Simulation summary

[r²SCANh] B2O3 (boric oxide) in P-4, No. 81: net moment = 0.00 μB per atom
[r2SCAN meta-GGA] scheelite-type lead(II) tungstate in I4_1/a, No. 88: bulk modulus = 76 GPa [lab value: bulk modulus 67 GPa]
[r2SCAN meta-GGA] C40 niobium disilicide in P6_222, No. 180: shear modulus = 152 GPa, Young's modulus = 358 GPa [lab value: shear modulus 153.2 GPa (single crystal, resonant ultrasound spectroscopy), Young's modulus 362 GPa]
[r2SCAN meta-GGA] Ca6Lu2O9 in P-3m1, No. 164: density = 5.28 g/cm³, energy above competing phases = 34 meV/atom, cohesive energy = 6.12 eV/atom
[r²SCAN+U+rVV10] NaNi2AlO6 in C2/m, No. 12: calculated least direct gap = 2.26 eV
[r2SCAN meta-GGA] (100)-oriented TlScW2O8 surface in P2/c, No. 13: ionization potential = 6.33 eV
[HSE06+D3] CuCl2 (cupric chloride) in Cmc2_1, No. 36: calculated least direct gap = 2.59 eV, density = 3.66 g/cm³, energy above competing phases = 64 meV/atom [lab value: CuCl2 (C2/m): density 3.386 g/cm³ (anhydrous)]
[HSE06 hybrid DFT] MgHg2O2 in R-3m, No. 166: calculated least direct gap = 1.59 eV, calculated band gap with spin-orbit coupling = 1.07 eV
[r2SCAN meta-GGA] In8W7Se14S8 in P-6: volume = 26.2 Å³ per atom
[DFT-LDA] LiIr2Pt2 in P-3m1, No. 164: volume = 13.8 Å³ per atom
[r2SCAN meta-GGA] (023)-oriented Zr3O3N2 surface in Cmc2_1, No. 36: surface energy = 1.29 J/m²
[r2SCAN meta-GGA] (10-10)-oriented NiAs-type platinum monobismuthide surface: work function = 4.16 eV